First-principles data

Experimentally, CaAg (Cmcm) has a volume of 27.22 Å³/atom (diffraction). Calculations on CaAg [Pm-3m] with GGA-PBEsol yield a volume per atom of 24.2 Å³ per atom.

Calculations on SrCdGe2As4 [P1, #1] with GGA-PBEsol yield a volume per atom of 25.0 Å³ per atom.

Calculations on Sc4RuCu2Zn [R-3m, #166] with r²SCAN+rVV10 yield a volume per atom of 17.0 Å³ per atom.

Calculations on Cu2HgSnSe2Te2 [P1, #1] with GGA-PBEsol yield a volume per atom of 26.8 Å³ per atom.

With r²SCAN, we obtain for Sr2Pt4AgSb3 [P-4m2] (-1.5% uniaxial strain along [001]) a volume per atom of 22.7 Å³ per atom.

With r²SCAN, we obtain for Au5Pd2Zn [I4/mmm] a volume per atom of 16.4 Å³ per atom.

Calculations on LuAu2 [P6/mmm, #191] with r²SCAN yield a volume per atom of 20.7 Å³ per atom.

Calculations on Ti3Co2Cu2 [I4/mmm, #139] (at 9 GPa) with EAM (force field) yield a volume per atom of 13.1 Å³ per atom.

With HSE, we obtain for PbZnSTe [I-4m2, #119] a volume per atom of 26.2 Å³ per atom.

Calculations on CsKSe [P4/nmm] with SCAN yield a volume per atom of 39.8 Å³ per atom.

Calculations on Sc2HfN3 [P-3m1] with PET-OMAD-S (machine-learned potential) yield a volume per atom of 11.2 Å³ per atom.

Calculations on HfZr3S3Se5 [Cm, #8] with PET-OMat-S+D3(BJ) (machine-learned potential) yield a volume per atom of 23.5 Å³ per atom.

With HSE12s, we obtain for YTiNi [Pnma, #62] a volume per atom of 19.1 Å³ per atom.

Calculations on Hf5Ir [C2/m, #12] with PET-MAD-S 1.6 (machine-learned potential) yield a volume per atom of 20.4 Å³ per atom.

Calculations on SrIrNiBiSb [P4/nmm, #129] with PET-OMat-S (machine-learned potential) yield a volume per atom of 22.4 Å³ per atom.

Calculations on Mg2Y3Al [P-3m1, #164] with WC yield a volume per atom of 25.0 Å³ per atom.

With HSE06+D3, we obtain for C2MgN2Se2 [P21/c] (at 1.5 GPa) a volume per atom of 18.2 Å³ per atom.

With r²SCAN, we obtain for GeSi8C [Cm, #8] a volume per atom of 18.1 Å³ per atom.

With MACE-MPA-0 (machine-learned potential), we obtain for tristrontium aluminate [R-3c, #167] a volume per atom of 15.7 Å³ per atom.

With MACE-MPA-0 (machine-learned potential), we obtain for BaAg4Se3 [Cmcm] a volume per atom of 25.0 Å³ per atom.

Calculations on C12H10I2CdN2O4 [P-1] with HSE06+D3 yield a volume per atom of 12.9 Å³ per atom.

With vdW-DF3-opt1, we obtain for TaTi2C [Cmmm, #65] a volume per atom of 14.1 Å³ per atom.

With HSEsol, we obtain for MgZrRhIn [F-43m] a volume per atom of 17.4 Å³ per atom.

Calculations on L12 CrPd3 (ε_biax = +0.8% in the (001) plane) with HSE (remark: doubtful) yield a volume per atom of 15.0 Å³ per atom.

With SevenNet-0 (machine-learned potential), we obtain for CuPbF6 [P-3, #147] a volume per atom of 15.9 Å³ per atom.

With rVV10, we obtain for GaAl2B5N8 [P3m1] a volume per atom of 11.2 Å³ per atom.

With HSE06+D3, we obtain for SeOH2 [Pca21] a volume per atom of 13.4 Å³ per atom.

In the lab, Rb2SnCl6 (Fm-3m) shows a volume of 28.94 Å³/atom (diffraction). Calculations on vacancy-ordered double perovskite rubidium hexachlorostannate(IV) with AM05 yield a volume per atom of 31.3 Å³ per atom.

Measurements on SnO2 (P42/mnm) find a volume of 11.97 Å³/atom (diffraction). With rigid-ion Morse (force field), we obtain for tetragonal rutile tin(IV) oxide a volume per atom of 12.0 Å³ per atom.

With EAM (force field), we obtain for Ta4AlW5 [P4/mmm, #123] (ε_biax = -1.2% in the (100) plane) a volume per atom of 16.6 Å³ per atom.

Calculations on SrNa2SiTe4 [I222, #23] with SOGGA yield a volume per atom of 32.4 Å³ per atom.

Calculations on EuPtAl2 [R-3m, #166] with MACE-MPA-0 (machine-learned potential) yield a volume per atom of 22.0 Å³ per atom.